First-principles data

[HISS] niobium vanadium copper germanide (NbVCu2Ge4) (P4mm, #99), neutral v_{Cu}, 32 atoms per supercell: average DOS within approximately ±0.4 eV of the Fermi level = 0.203 states/eV per atom
[EAM (force field)] CoPd3Ni4 intermetallic (I4/mmm, #139): VRH shear modulus G = 52.11 GPa, E_VRH = 140.5 GPa, C11 = 192.4 GPa, C12 = 133.7 GPa, C13 = 136.7 GPa, C33 = 190.7 GPa
[DFT (PBEsol)] zirconium zinc silicide (Zr2ZnSi) (Amm2, #38), (010) face, 3.8 Å thin film: average DOS within approximately ±0.2 eV of the Fermi level = 1.043 states/eV per atom
[MACE-MPA-0 (machine-learned potential)] Co7Pd3 intermetallic (P-6m2, #187): bulk modulus B0 = 186 GPa
[HSE06 hybrid DFT] SrS2 (C2/c), neutral S vacancy, 24-atom cell, Sr-rich (remark: doubtful: it includes the strain energy of another functional's geometry): E_form = -1.50 eV
[DFT-LDA] AsRhTe, slab model of the (001) surface, with a thickness of about 12 Å: IP = 5.00 eV
[PET-OMat-S (machine-learned potential)] Zr2Ti3Ni2 intermetallic (C2/m, #12), Co_{Ni}, 1 out of 8: substitutional energy = 0.04 eV
[r2SCAN meta-GGA] cesium gold cadmium oxide (Cs2AuCdO) (P2_1/m, #11), (010) face, 7.3 Å thin film: surface energy γ = 0.33 J/m²
[SOGGA] Sr2Ag intermetallic, slab model of the (101) surface, with a thickness of about 10 Å: average DOS within approximately ±0.2 eV of the Fermi level = 0.872 states/eV per atom
[HSE06 hybrid DFT] Cs2Se (dicesium selenide) (Fdd2, #43), (010) face, 9.6 Å thin film: electron affinity χ = 0.76 eV
[r2SCAN meta-GGA] Rh3Ni2CuAl6 (C2/m), (001) surface, 12.4 Å film: average DOS within approximately ±0.2 eV of the Fermi level = 0.446 states/eV per atom
[TASK] rubidium chromium hydride (Rb3CrH6) (Fm-3m, #225): maximum local spin moment = 2.962 μB
[r2SCAN+rVV10] Al2CaS2Se2 (Cccm, #66), neutral Al_{i}, 56 atoms per supercell: net μ_spin per cell = 1 μB, maximum local spin moment = 0.329 μB
[HSE06 hybrid DFT] calcium platinum hydride (CaPtH4) (Immm, #71), (100) face, 7.7 Å thin film: IP = 6.00 eV
[DFT (PBEsol)] indium gallium phosphide (InGa7P8) (Amm2, #38), neutral V_{P} (site 2 of 4), 32 atoms per supercell: average outward movement of the atoms coordinating the defect site = -0.153 angstrom, maximum change in position of a host atom = 0.797 angstrom
[r2SCAN meta-GGA] Al5As4InP2 (P1, #1): a = 4.009 angstrom, cell parameter along the b axis = 6.586 angstrom, unit-cell edge length c = 10.60 angstrom
[EV93] LaZn2Al2 intermetallic (I4/mmm, #139): average DOS within approximately ±0.4 eV of the Fermi level = 0.311 states/eV per atom
[DFT (PBEsol)] (010) AsBi3S3 surface (P2_1/m, #11), 6.2 Å thin film: surface energy γ = 0.61 J/m²
[HSE06 hybrid DFT] HfNi8 (I4/mmm): magnetic moment = 0.47 μ_B/atom
[rVV10] ZrTe5 (Cmcm), Bi substituting for Zr, 1 in 6: computed energy gap between occupied and unoccupied states = 0.000 eV
[r2SCAN meta-GGA] (100) GeTe2Y3 surface (Immm, #71), 4.2 Å thin film: average DOS within approximately ±0.2 eV of the Fermi level = 0.607 states/eV per atom
[r2SCAN meta-GGA] CaInB2O6 (R-3), Si substituting for In, 1 in 4: average DOS within approximately ±0.4 eV of the Fermi level = 0.453 states/eV per atom
[r2SCAN+D4] skippenite (Bi2Se2Te) (R-3m): computed largest gap near EF = 1.039 eV, computed energy gap between occupied and unoccupied states = 1.039 eV; vs observed: Bi2Se2Te (alloy, R-3m): band gap = 0.25 eV (ARPES at 10-80 K)
[r2SCAN+D3(BJ)] Cu2Ge3O8 (C2/m) (remark: not the ground state): magnetic moment = 0.15 μ_B/atom